Calculated properties

Q: What does r2SCAN meta-GGA give for Sr3LaWN5 (space group P21/c)?
A: The V/N is 18.2 Å³ per atom.

Task: estimate the r2SCAN meta-GGA result for orthorhombic InN2Ta2 (space group Cmc21).
Answer: V/N 14.2 Å³ per atom

Q: What does r2SCAN meta-GGA give for Ba3Sn3N4 (space group C2)?
A: The V/N is 25.5 Å³ per atom.

Q: What does r2SCAN meta-GGA give for rhombohedral Co7H (space group R-3m)?
A: The V/N is 9.7 Å³ per atom.

Q: What does r2SCAN meta-GGA give for rhombohedral Al3NbO6 (space group R-3m)?
A: The V/N is 9.6 Å³ per atom.

Task: estimate the r2SCAN+rVV10 result for hexagonal P2ScW (space group P63/mmc).
Answer: V/N 16.3 Å³ per atom

Task: estimate the r2SCAN meta-GGA result for trigonal OTi6 (space group P-31m).
Answer: V/N 15.2 Å³ per atom
Experimentally, it has a volume of 15.43 Å³/atom (diffraction).

Q: What does r2SCAN meta-GGA give for orthorhombic AlCr2La2N5 (space group Cmmm)?
A: The V/N is 14.0 Å³ per atom.

Q: What does r2SCAN meta-GGA give for rhombohedral Fe2MoO6 (space group R3m)?
A: The V/N is 13.5 Å³ per atom.

Task: estimate the r2SCAN meta-GGA result for triclinic Cs4NNaPbS3 (space group P-1).
Answer: V/N 36.0 Å³ per atom

Q: What does r2SCAN+rVV10 give for LiYZrON2 (space group R3m)?
A: The V/N is 12.8 Å³ per atom.

Task: estimate the r2SCAN meta-GGA result for cubic BaGeNaO6Ta (space group F-43m).
Answer: V/N 11.9 Å³ per atom

Task: estimate the r2SCAN+U result for LaMnF6 (space group P-1).
Answer: V/N 13.6 Å³ per atom

Task: estimate the r2SCAN meta-GGA result for orthorhombic MnSiTi (space group Pnma) (NM calculation).
Answer: V/N 13.2 Å³ per atom

Q: What does r2SCAN+rVV10 give for triclinic InNbRuS5 (space group P1)?
A: The V/N is 21.0 Å³ per atom.

Task: estimate the r2SCAN meta-GGA result for tetragonal FeSe2 (space group I-42d).
Answer: V/N 24.7 Å³ per atom
As measured, FeSe2 (Pnnm) has a volume of 16.61 Å³/atom (diffraction).

Task: estimate the r2SCAN+rVV10 result for rhombohedral O4SiSn2 (space group R-3).
Answer: V/N 16.9 Å³ per atom

Task: estimate the r2SCAN meta-GGA result for orthorhombic MgP2Sn (space group Pca21).
Answer: V/N 25.0 Å³ per atom

Q: What does r2SCAN+rVV10 give for trigonal Al3CO2 (space group P3)?
A: The V/N is 10.4 Å³ per atom.

Task: estimate the r2SCAN meta-GGA result for monoclinic Na3Os2Sb5 (space group Pc) (NM calculation).
Answer: V/N 27.9 Å³ per atom

Q: What does r2SCAN meta-GGA give for tetragonal Ag2Mg3W5 (space group P4/nmm)?
A: The V/N is 17.3 Å³ per atom.

Q: What does r2SCAN+rVV10 give for trigonal GaMoSbSe5 (space group P-3)?
A: The V/N is 24.4 Å³ per atom.

Q: What does r2SCAN+U give for MnIr2O5 (space group C2/m)?
A: The V/N is 10.9 Å³ per atom.

Task: estimate the r2SCAN+rVV10 result for hexagonal BC7Rb (space group P-6m2).
Answer: V/N 13.7 Å³ per atom

Q: What does r2SCAN+rVV10 give for Ti2VTeSe4 (space group P-1)?
A: The V/N is 21.6 Å³ per atom.

Task: estimate the r2SCAN+rVV10 result for trigonal Ag2O5SbSc (space group P3).
Answer: V/N 13.3 Å³ per atom

Q: What does r2SCAN meta-GGA give for monoclinic AgInS2 (space group Cm)?
A: The V/N is 22.2 Å³ per atom.
As measured, AgInS2 (R-3m) has a volume of 19.76 Å³/atom (diffraction).

Task: estimate the r2SCAN meta-GGA result for trigonal Ag2P2Th (space group P-3m1).
Answer: V/N 21.1 Å³ per atom

Task: estimate the r2SCAN+U result for tetragonal Mo3O4 (space group I41/amd).
Answer: V/N 12.8 Å³ per atom

Task: estimate the r2SCAN meta-GGA result for ClO2F (space group P212121).
Answer: V/N 16.3 Å³ per atom

Task: estimate the r2SCAN meta-GGA result for Li2Mg3VMo6N12 (space group P-31m).
Answer: V/N 9.4 Å³ per atom

Task: estimate the r2SCAN meta-GGA result for triclinic Au3F4IrO (space group P-1).
Answer: V/N 15.3 Å³ per atom